RPBE run on SiGeO4 (space group P21), -3% biaxial strain in the (001) plane finished: computed smallest direct gap = 4.441 eV
DFT-PBEsol run on Li2AlBZrO6 (space group R3m, no. 160) finished: computed smallest direct gap = 3.111 eV
WC run on rhombohedral CsGeCl3 (space group R3m), -1.5% biaxial strain in the (0001) plane finished: computed smallest direct gap = 0.820 eV
GW (G₀W₀@PBE) run on SiO2 (space group I41/amd) finished: computed smallest direct gap = 9.383 eV; vs experiment: SiO2 (P42/mnm): optical gap 8.75 eV (single crystal, 290 K, optical absorption threshold)
WC run on Pb2LaNbO6 (space group Pmm2) finished: computed smallest direct gap = 1.918 eV
PBE0@PBE run on BaSrHf2O6 (space group P4/mmm, no. 123), +2.4% uniaxial strain parallel to [001] finished: computed smallest direct gap = 6.337 eV
DFT-HSE06 run on Sn3GeS8, sheet, +1% uniaxial strain along a shortest lattice vector finished: computed smallest direct gap = 2.116 eV
DFT-PBE run on CdMnO3 (space group I4/mcm, no. 140) finished: computed smallest direct gap = 0.384 eV
GW (G₀W₀@PBE) run on MgZnO2 (space group P3m1, no. 156), under biaxial strain of +3% in the (0001) plane finished: computed smallest direct gap = 3.385 eV; vs experiment: MgZnO2 (alloy, P63mc): band gap 4.5 eV (film)
GW (G₀W₀@PBE) run on HfSnS2Se2 (space group P3m1, no. 156), under biaxial strain of -1% in the (0001) plane finished: computed smallest direct gap = 1.503 eV
GW (G₀W₀@PBE) run on Al2PAs (space group R3m, no. 160), under biaxial strain of +3.6% in the (0001) plane finished: computed smallest direct gap = 2.300 eV
optB88-vdW run on MgZn4S5 (space group R3m), -3.6% uniaxial strain along [11-20] finished: computed smallest direct gap = 2.321 eV
GLLB-SC run on zirconium(IV) chloride (ZrCl4) (space group P2/c, no. 13) finished: computed smallest direct gap = 6.036 eV
TPSS run on InAl4P5 (space group R3m), +1% uniaxial strain along [0001] finished: computed smallest direct gap = 2.232 eV
HSE06@PBE run on InAlO3 (space group R32, no. 155), +3% uniaxial strain parallel to [1-100] finished: computed smallest direct gap = 4.288 eV
PBE0@PBE run on lead(II) bromide (PbBr2) (space group P-3m1, no. 164) finished: computed smallest direct gap = 4.030 eV; vs experiment: PbBr2 (Pnma): band gap 4.1 eV (8 K, two-photon excitation spectroscopy)
GW (G₀W₀@PBE) run on CdI2-type MgI2 (space group P-3m1), -1.6% biaxial strain in the (0001) plane finished: computed smallest direct gap = 5.522 eV
DFT-PBE run on Na2Bi2SO3 (space group Imm2, no. 44) finished: computed smallest direct gap = 1.585 eV
GW (G₀W₀@PBE) run on LiSrGaP2 (space group I-4m2, no. 119) finished: computed smallest direct gap = 1.397 eV
GW (G₀W₀@PBE) run on villiaumite (sodium fluoride) finished: computed smallest direct gap = 10.88 eV; vs experiment: band gap 11.5 eV (approximate value)
DFT-HSE06 run on stannic oxide (SnO2) (space group Fd-3m, no. 227), same cell size and shape as TiO2 finished: computed smallest direct gap = 5.453 eV; vs experiment: unstrained SnO2 (rutile, P42/mnm): band gap 3.6 eV (single crystal)
DFT-HSE06 run on HfZrSe4, sheet, +3% uniaxial strain along a shortest lattice vector, other dimensions held finished: computed smallest direct gap = 1.188 eV
HSE06@PBE run on In2GaAlO6 (space group R3, no. 146) finished: computed smallest direct gap = 3.915 eV
GW (G₀W₀@PBE) run on InAlN2 (space group Pmn21, no. 31), under 6 GPa pressure finished: computed smallest direct gap = 1.988 eV; vs experiment: Al0.5In0.5N (alloy, wurtzite, P63mc): optical gap 2.56 eV (film, sputtered on sapphire, degenerate n-type 10^20-10^21 cm-3, Burstein-Moss shifted)